Computed values

| Crystal | Symmetry | System | measured | Method | Remark | Result |
|---|---|---|---|---|---|---|
| 3R-tungsten disulfide | - | substitutional phosphorus on the sulfur site (PS) (site 1 of 2), 1-in-24 replacement | - | PBE+D3(BJ) | - | substitution energy E_sub 1.7 eV |
| delta-tungsten mononitride | - | (11-20) facet, film 7.1 angstroms in thickness | - | PBEsol | - | E_surf 2.1 J/m² |
| ZrHf3N4 | Pm-3m, No. 221 | - | - | PBE | - | density of states within about 0.4 eV of the Fermi energy 0.309 states/eV per atom |
| Ti2ZrHfN4 | I4/mmm, No. 139 | (100) facet, film 4.4 angstroms in thickness | - | PBEsol | - | mean nearest-neighbour (NN) spacing 2.110 Å; slab thickness d between the centres of the outermost atoms 2.292 Å; minimum interatomic distance 2.076 Å |
| Ni2GeSi | P21, No. 4 | (100) facet, film 14.0 angstroms in thickness | - | PW91 | doubtful: it includes the strain energy of another functional's geometry | E_surf 0.6 J/m² |
| hcp iridium | - | (10-10) facet, film 14.1 angstroms in thickness | - | r2SCAN | - | E_surf 2.4 J/m² |
| NiCoLa2 | R3m, No. 160 | (11-20) facet, film 4.0 angstroms in thickness | - | PBE | doubtful: the cell's symmetry or starting geometry may have kept it from a lower structure | E_surf 0.9 J/m² |
| Al8Co3 | C2/m, No. 12 | neutral missing aluminum atom (VAl) (site 4 of 4), 33-atom simulation cell | - | PBE | - | density of states within about 0.4 eV of the Fermi energy 0.390 states/eV per atom |
| alpha-silicon nitride | - | neutral native silicon interstitial (Si_i), 28-atom simulation cell | - | PBE0@PBE | - | calculated ε(lowest unoccupied) − ε(highest occupied) 2.416 eV |
| Cu2NI | I-4m2 | neutral N vacancy, 36-atom cell, from the pure elements | - | LDA | doubtful | E_f 1.3 eV |
| TaSrNO2 | C2/m, No. 12 | neutral missing oxygen atom (VO) (site 4 of 4), vs. pure elements, 40 atoms/cell | - | r2SCAN | doubtful: it includes the strain energy of another functional's geometry | E_f 6.3 eV |
| SnSi3 | Fmm2 | - | - | PBE | doubtful: so small a gap may close between the k-points | calculated bandgap 0.1 eV |
| AlGaNP | R3m, No. 160 | (11-20) facet, film 8.7 angstroms in thickness | - | PBE+D3(BJ) | - | E_vac − E_VBM 4.6 eV |
| Sn3Si5 | R3m, No. 160 | - | - | r2SCAN | - | density of states within about 0.4 eV of the Fermi energy 0.032 states/eV per atom |
| Co2VTiSi2 | Pmn21, No. 31 | (100) facet, film 7.2 angstroms in thickness | - | r2SCAN | - | density of states within about 0.2 eV of the Fermi energy 1.016 states/eV per atom |
| VWN2 | Pmm2 | Sn substituting for W, 25% Sn | - | r2SCAN | doubtful: the average over energy may be far from the value at the Fermi level itself, and can even change the other way | density of states within about 0.4 eV of the Fermi energy 0.374 states/eV per atom |
| TiMoS4 | P-6m2 | As substituting for S (next to 3 Mo), 1 in 16 | - | PBE+D3(BJ) | - | substitution energy E_sub 1.8 eV |
| Zn3Mg2S5 | Cm, No. 8 | - | - | HSE06@PBE | - | calculated largest gap near EF 3.510 eV; calculated ε(lowest unoccupied) − ε(highest occupied) 3.510 eV |
| anatase-type tin dioxide | - | (110) facet, film 4.3 angstroms in thickness | SnO2 (rutile, P42/mnm): ionisation energy 8.5 eV | PBEsol | - | E_vac − E_VBM 6.4 eV |
| antifluorite lithium telluride | Fm-3m, No. 225 | (110) facet, film 11.5 angstroms in thickness | - | SevenNet-0 (machine-learned potential) | - | E_surf 0.3 J/m² |
| ZrSi2N4 | Pm | - | - | PBEsol | - | mean bond length at the Zr site for 4-fold coordination 2.019 Å |
| TiZr2HfSi4 | Pm, No. 6 | - | - | r2SCAN | - | density of states within about 0.4 eV of the Fermi energy 0.311 states/eV per atom |
| PdPt3Si4 | Pm, No. 6 | substitutional aluminum on the silicon site (AlSi) (site 3 of 4), 1-in-16 replacement | - | PBEsol | - | unit cell dimension a 5.552 Å; length of lattice vector b 3.586 Å; cell length c 5.957 Å; average distance from the dopant site to its 8 nearest neighbors 2.625 Å; volumetric strain based on volume per atom 0.176 % |
| Ti2SiGe | Pmma | Sb substituting for Si, 25% Sb | - | r2SCAN | - | unit cell dimension a 6.335 Å; length of lattice vector b 3.650 Å; cell length c 6.286 Å; average distance from the dopant site to its 6 nearest neighbors 2.742 Å; volumetric strain based on volume per atom 3.744 % |
| Hg4CdS5 | Imm2, No. 44 | (100) facet, film 8.3 angstroms in thickness | - | r2SCAN | - | mean nearest-neighbour (NN) spacing 2.487 Å; slab thickness d between the centres of the outermost atoms 6.718 Å; minimum interatomic distance 2.475 Å |
| Ni2FeMn | I-4m2, No. 119 | - | - | LDA | - | net magnetization 1.8 Bohr magnetons per atom |
| hafnium silicate | F-43m, No. 216 | (110) facet, film 8.7 angstroms in thickness | - | SevenNet-l3i5 (machine-learned potential) | - | E_surf 1.5 J/m² |
| orthorhombic chromium monoboride | - | neutral hydrogen interstitial (H_i), 24-atom simulation cell | - | r2SCAN | - | maximum atomic displacement in the host lattice 0.079 Å |
| TiWO5 | Pmn21 | (100) surface, 3.8 Å film | - | revPBE | doubtful: it includes the strain energy of another functional's geometry | E_surf 0.3 J/m² |
| SiGe2N4 | P21/m, No. 11 | - | - | r2SCAN | - | V/N 12 Å³/atom |
| ZrHfSiGeO8 | I-4, No. 82 | - | - | r2SCAN | - | V/N 10 Å³/atom |
| tetragonal zirconia | - | (101) facet, film 11.8 angstroms in thickness | bulk ZrO2 (tetragonal, P42/nmc): band gap 5.8 eV | HSE06@PBE | - | calculated bandgap 5.7 eV |